According to PET-OMat-S (machine-learned potential), SiTiN in Pmn21 has a volume per atom of 12.3 A^3/atom.
At the DFT-PBE level, WPb2 in P6_222, no. 180 shows a single-crystal elastic constant C33 of 180.8 GPa, a single-crystal elastic constant C44 of 31.83 GPa, a VRH Poisson's ratio of 0.352, a longitudinal wave velocity of the polycrystalline aggregate of 3.020 km s⁻¹, a v_t (polycrystal) of 1.444 km s⁻¹ and an elastic-constant Debye temperature T_D of 170.5 K.
At the GW (G0W0 from PBE) level, GeZrO4 in P-4m2, no. 115 shows a calculated band gap of 1.77 eV.
At the PBE+D4 level, antifluorite Li2Te in Fm-3m shows an electron band mass of 0.35 m0.
In the lab, unstrained ZnO (P63mc) shows a volume of 11.90 Å³/atom (293 K, diffraction). According to PET-OMAD-S (machine-learned potential), zinc(II) oxide (ZnO) in P4_2/mnm, no. 136 (+0.5% (001) biaxial strain) has a volume per atom of 12.4 A^3/atom.
When MgSiN2 (Pna21) is measured, the bulk modulus is 184 GPa (powder). At the DFT-PBEsol level, chalcopyrite magnesium silicon nitride shows a bulk modulus B_0 of 180 GPa.
At the PBE+rVV10L level, a two-dimensional crystal of CdGeI6 (+0.8% in-plane biaxial strain) shows an electron affinity of 5.61 eV.
At the rigid-ion Morse (force field) level, Ba2SnTiO6 in P4/mmm (started as Pmm2) shows a volume per atom of 13.4 A^3/atom.
At the MACE-MPA-0 (machine-learned potential) level, Cd2SSe in P-4m2, no. 115 (shear strain of +3.6% between the [100] and [001] directions) shows a lowest ω_opt(Γ) (< 0 if imaginary) of 43.21 cm⁻¹.
When Cs2LiVO4 (Cmc21) is measured, the optical gap is 3.7 eV (at an unstated temperature, by diffuse reflectance, on a polycrystalline sample). According to PBE0, Cs2LiVO4 in Cmc2_1, no. 36 (+2% (001) biaxial strain) has a calculated band gap of 6.34 eV.
According to RPBE, Tl2Na3Ag3Se4 in Cm, no. 8 has a calculated lowest direct bandgap of 1.229 eV.
According to DFT-PBE, InAl3P4 in P3m1, no. 156 (+2% (11-20) biaxial strain) has a lattice strain Δd/d_0 of the (11-20) planes of -1.202 %.